We ran rev-vdW-DF2 on SrCaAsI (space group Pmm2) and found that its volume is 44.5 Å³/atom.

We ran GGA-PBEsol on w-boron nitride (under biaxial strain of +1.5% in the (10-10) plane, other dimensions fixed) and found that its energy relative to the unstrained cell is 8.347 meV/atom and its mean in-plane stress, positive in tension is 14.85 GPa.

We ran LAK on KScSTe (space group R3m, No. 160) and found that its formation energy is -1.67 eV/atom.

When La4O4SSe (space group P2/m, No. 10) is calculated with GGA-PBE, the volume is 20.6 Å³/atom.

When ordered W0.5Mo0.5STe (space group P-6m2, No. 187) (pressurized to 4 GPa) is calculated with DFT-LDA, the volume is 19.3 Å³/atom.

We ran WC on ordered Cd0.2Hg0.2Zn0.6S (space group R3m, No. 160) (+1.6% equibiaxial strain in (0001)) and found that its volume is 22.2 Å³/atom.

When zirconium monosilicide (space group Pnma, No. 62) (lattice fixed to that of TiSi) is calculated with WC, the density of states within about 0.2 eV of the Fermi level is 0.216 states/eV per atom.

When Fe2Se3O9 (space group P63/m) (-1.5% uniaxial strain along [0001]) is calculated with GGA-PBEsol (remark: not the ground state), the theoretical band gap is 0.39 eV.

We ran PBE+D3(BJ) on GeSi3O8 (space group P3) (-0.8% uniaxial strain along [0001]) and found that its electron effective mass is 0.62 m_e.

We ran GGA-PBEsol on Cd3Se2Te (space group Cmc2_1, No. 36) (uniaxial [100] strain of -1.2%) and found that its volume is 29.9 Å³/atom.

When L21 MnNi2Ge (uniaxial [001] strain of +1.5%) is calculated with GGA-PBEsol, the magnetic moment is 0.96 μB/atom.

When TaGa3 (space group I4/mmm) is calculated with GGA-PBE, the density of states within about 0.2 eV of the Fermi level is 0.196 states/eV per atom.

When Hf6NiSb2 (space group P-62m) (+1% biaxial strain in the (0001) plane) is calculated with GGA-PBEsol, the density of states within about 0.2 eV of the Fermi level is 0.553 states/eV per atom, the energy relative to the unstrained cell is 2.901 meV/atom and the mean in-plane stress, positive in tension is 2.421 GPa.

We ran GGA-PBEsol on Rb2MnF4 (space group I4/mmm) and found that its formation energy is -2.60 eV/atom.

When PbSnO2 (space group P4mm, No. 99) is calculated with DFT-LDA, the electron effective mass is 0.25 m_e.

We ran GGA-PBEsol on Cd2In (space group I4/mmm, No. 139) and found that its density of states within about 0.2 eV of the Fermi level is 0.356 states/eV per atom and its mean Fermi velocity is 12.11 10⁵ m/s.

When Ti2Ni (space group Fd-3m, No. 227) is calculated with GGA-PBEsol, the density of states within about 0.4 eV of the Fermi level is 1.464 states/eV per atom.

We ran PET-MAD-S 1.6 (machine-learned potential) on TaWPt2Te8 (space group P2/m, No. 10) and found that its lowest optical phonon at the zone centre (negative if imaginary) is -75.27 cm⁻¹.

We ran GGA-PBE on Lu2FeGa3 (space group P63/mmc) and found that its magnetic moment is 0.00 μB/atom.

We ran GGA-PBEsol on ordered Al0.5In1.5O3 (space group Cm, No. 8) and found that its density is 6.385 g/cm³, its mean distance to the nearest neighbour is 1.994 Å, its lattice constant a is 11.74 Å, its lattice constant b is 3.198 Å, its lattice constant c is 6.680 Å and its β of the conventional cell is 104.2 °.

We ran GGA-PBE on niobium(IV) oxide (space group C2/m, No. 12) (-4.5% axial strain along [001] at fixed cross-section) and found that its energy relative to the unstrained cell is 22.02 meV/atom and its uniaxial stress, positive in tension is -11.79 GPa.

We ran GGA-PBE on Ge5Si7 (space group P3m1, No. 156) and found that its volume is 21.7 Å³/atom.

When IrCu2 (space group P-3m1, No. 164) is calculated with DFT-LDA (remark: doubtful), the mean Fermi velocity is 3.977 10⁵ m/s.

When ZnGeO2 (space group Cm, No. 8) (lattice fixed to that of SnGeO2) is calculated with rev-vdW-DF2, the electron effective mass is 0.18 m_e.

When MnNbAs2 (space group P-3m1, No. 164) (-2% equibiaxial strain in (0001)) is calculated with r²SCAN, the density of states within about 0.2 eV of the Fermi level is 0.566 states/eV per atom, the mean Fermi velocity is 3.641 10⁵ m/s, the spin polarisation near the Fermi level is -27.58 % and the largest spin moment on one atom is 2.851 μB.

We ran PET-MAD-S 1.6 (machine-learned potential) on Hf3GeSi2N8 (space group Pm, No. 6) and found that its volume is 13.8 Å³/atom.

When Fe3Co3PtNi5 (space group Pm, No. 6) is calculated with GGA-PBEsol, the magnetic moment is 1.36 μB/atom.

When FeNi (space group Pm-3m, No. 221) is calculated with GGA-PBE, the volume is 11.6 Å³/atom. Experimentally, FeNi (P4/mmm) has a volume of 11.49 Å³/atom (diffraction).

We ran HSE06@PBE on SrC2N2S2 (space group C2/c) (-3% biaxial strain in the (001) plane, other dimensions held) and found that its theoretical smallest direct gap is 4.974 eV.

When Ga3P2As (space group P3m1, No. 156) is calculated with PET-MAD-S 1.6 (machine-learned potential), the volume is 21.0 Å³/atom.

We ran PBE+D3(BJ) on WSeTe (space group P-6m2, No. 187) (+1% equibiaxial strain in (0001)) and found that its lattice constant a is 3.419 Å, its lattice constant c is 13.22 Å, its density is 9.684 g/cm³, its mean distance to the nearest neighbour is 2.638 Å, its shortest distance from W to its first shell of neighbours is 2.565 Å and its longest distance from W to its first shell of neighbours is 2.712 Å.

When PtAl (space group P-6m2) is calculated with GGA-PBEsol, the density is 12.47 g/cm³, the mean distance to the nearest neighbour is 2.605 Å, the lattice constant a is 2.940 Å, the lattice constant c is 3.951 Å and the mean distance from the Pt site to its 12 nearest neighbours is 2.772 Å. Experiment gives PtAl (P213) a density of 12.8 g/cm³ (X-ray).